Calculated properties

Mo5Ta2Ti in No. 139 by EAM (force field) -> cell volume per atom 16.3 A^3/atom
Ag3C6CoP6 in No. 162 by PBEsol (remark: doubtful) -> effective mass of electrons 0.97 m0
AsGeTa in No. 107 by HSE06 -> θD from the mean sound velocity 407.0 K
ordered PbSnSeS0.5Te0.5 in No. 8, +1% biaxial strain in the (001) plane by HSE06 -> calculated electronic band gap 0.55 eV
Li2MgZnH6 in R3 by N12 -> cell volume per atom 8.6 A^3/atom
Ca3N2 in R-3c by HSE06 -> calculated lowest direct bandgap 1.819 eV; vs experiment: Ca3N2 (α, anti-bixbyite, Ia-3): band gap 1.55 eV
NbIrCu4 in F-43m by MACE-MPA-0 (machine-learned potential) -> Voigt–Reuss–Hill shear modulus 89.65 GPa, isotropic Young's modulus in the Voigt–Reuss–Hill (VRH) scheme 238.3 GPa, stiffness matrix element C11 374.0 GPa, stiffness matrix element C12 161.0 GPa, stiffness matrix element C44 79.89 GPa, Poisson's ratio (Voigt–Reuss–Hill average) 0.329
AuC2N3 in No. 63 by r2SCAN+D3(BJ) (remark: doubtful) -> harmonic mean of the directional hole effective masses 0.853 m0
O4WY in No. 65, -3% biaxial strain in the (001) plane by r2SCAN -> density of electronic states g(E) within roughly 0.2 eV on either side of the Fermi level 0.401 states/eV per atom, E(ε) − E(0) 21.72 meV per atom, mean in-plane stress σ∥ (positive = tensile) -9.588 GPa
AlOZr6 in No. 148 by HSE06 -> formation enthalpy -0.80 eV/atom
ZnMoO4 in P2/c, +3% uniaxial strain along [001], other dimensions held by HSE06 (remark: without LO-TO splitting) -> highest-frequency Γ mode without LO–TO splitting 906 1/cm; vs experiment: unstrained ZnMoO4 (P2/c): highest zone-centre phonon 878 cm⁻¹ (powder, FT-Raman)
AlInS3 in No. 161, -4.5% uniaxial strain along [0001], other dimensions held by HSE06+BSE -> refractive index at 589 nm including excitonic effects 2.989
AlBNP in No. 25, -3% biaxial strain in the (010) plane by PBEsol (remark: without LO-TO splitting) -> highest-frequency Γ mode without LO–TO splitting 860 1/cm
ordered Ga0.5Al0.5P0.5Sb0.5 in No. 115, at 4.5 GPa by MN15 -> calculated lowest direct bandgap 2.251 eV
ZrAg2In in F-43m by SCAN -> formation enthalpy -0.14 eV/atom
MgRh2W in No. 123, +1.5% biaxial strain in the (100) plane by PET-OMAD-S (machine-learned potential) (remark: without LO-TO splitting) -> highest-frequency Γ mode without LO–TO splitting 277 1/cm
CdF6Si in No. 148 by SG4 -> θD from the mean sound velocity 314.1 K
ordered Ba0.75Sr0.25ClBr in No. 107 by r2SCAN -> density ρ 3.854 g/cm³, avg. NN distance rNN 3.164 Å, unit-cell parameter a 7.460 Å, cell parameter along the c axis 14.88 Å, average distance d_avg from Sr to the 8 nearest atoms 3.160 Å, average distance d_avg from Ba to the 8 nearest atoms 3.252 Å
AlGaS6Zn3 in No. 160 by rVV10 -> lowest ω_opt(Γ) (< 0 if imaginary) 36.85 1/cm
Mg2OS in Pmmn, +1.6% biaxial strain in the (001) plane by r2SCAN -> E(ε) − E(0) 4.461 meV per atom, mean in-plane stress σ∥ (positive = tensile) 3.262 GPa
Y3ScO6 in R-3 by GW (G0W0@HSE06) -> calculated electronic band gap 6.70 eV
AsBaRb in No. 194 by sX-LDA -> calculated electronic band gap 0.85 eV
Lu4O4S3 in No. 38 by r2SCAN+D3(BJ) -> effective mass of electrons 0.33 m0
L12 Fe3Ge, +1.6% biaxial strain in the (001) plane by LDA+SOC -> density of electronic states g(E) within roughly 0.2 eV on either side of the Fermi level 0.955 states/eV per atom, maximum site-projected spin moment 2.198 μB, largest orbital moment magnitude on any atom 0.065 μB; vs experiment: unstrained Fe3Ge (Pm-3m): ordered moment 2.2 μB (for Fe, magnetization and Mossbauer spectroscopy)
NbMoSSe3 in P3m1 by r2SCAN+D3(BJ) -> lowest ω_opt(Γ) (< 0 if imaginary) 24.30 1/cm
ordered PbGeS0.5Te1.5 in No. 160 by r2SCAN -> lowest ω_opt(Γ) (< 0 if imaginary) 26.87 1/cm
CuGeP2 in No. 122, +2% biaxial strain in the (001) plane by HSE12 -> density of electronic states g(E) within roughly 0.2 eV on either side of the Fermi level 0.365 states/eV per atom, E(ε) − E(0) 3.848 meV per atom, mean in-plane stress σ∥ (positive = tensile) 1.825 GPa
Y2GaAl in Fm-3m by r2SCAN -> density ρ 4.942 g/cm³, avg. NN distance rNN 3.106 Å, unit-cell parameter a 7.172 Å, mean bond length between the Y site and its 8 nearest neighbours 3.106 Å
Ag3RbTe2 in No. 164 by r2SCAN+rVV10 -> calculated lowest direct bandgap 2.122 eV
ordered Rb0.5K0.5ZnAs in No. 164 by vdW-DF3-opt2 -> formation enthalpy -0.47 eV/atom
iron monoboride in No. 63 by PBEsol -> density of electronic states g(E) within roughly 0.2 eV on either side of the Fermi level 0.802 states/eV per atom, ⟨vF⟩ 2.503 10⁵ m/s, spin polarization near EF -55.23 %, maximum site-projected spin moment 1.179 μB; vs experiment: FeB (Pnma): ordered moment 1.1 μB (for Fe, 4 K, magnetisation)
CaIr2Zr2 in No. 139 by HSE06 -> formation enthalpy -0.78 eV/atom